DFT results

| formula | space group | case | theory | result | observed |
|---|---|---|---|---|---|
| YFe$_2$GeP | I4mm, no. 107 | uniaxial [110] strain of +2.4% | HSE06 hybrid DFT | calculated band gap 0.0 eV | - |
| Ga$_4$N$_3$P | Amm2, no. 38 | - | r²SCAN0 | volume 13 Å³ per atom | - |
| CsRbNbCl4Br2 | I-4m2 | +1.5% uniaxial strain along [001] | r²SCAN-L | density of states within about 0.2 eV of the Fermi level 1.272 states/eV per atom | - |
| Ca$_2$SnO$_4$ | I4/mmm, no. 139 | pressure: 16 GPa | DFT (PBEsol) | volume 12 Å³ per atom | Ca2SnO4 (Pbam) at ambient pressure: volume 13.02 Å³/atom (diffraction) |
| Ti3MoCo2Si3 | Amm2 | +1% biaxial strain in the (001) plane | HSE06 hybrid DFT | volume 13 Å³ per atom | - |
| LiYbSe2 | R-3m | - | BEEF-vdW | elastic constant C13 20.89 GPa; elastic constant C33 73.50 GPa; elastic constant C44 19.93 GPa; Poisson's ratio (Hill average) 0.244; longitudinal speed of sound in a polycrystal 3.627 km/s; transverse speed of sound in a polycrystal 2.109 km/s | - |
| PtNi$_3$Si$_2$ | P$\bar{6}$m2, no. 187 | pressure: 3 GPa | DFT-LDA | density of states within about 0.2 eV of the Fermi level 0.550 states/eV per atom | - |
| L12 Mn$_3$Ge | - | (111) in-plane biaxial strain of -0.8% | PBEsol+DMFT | largest lasting moment of a d shell in the paramagnet 2.770 μB; largest instantaneous moment of a d shell 3.155 μB | - |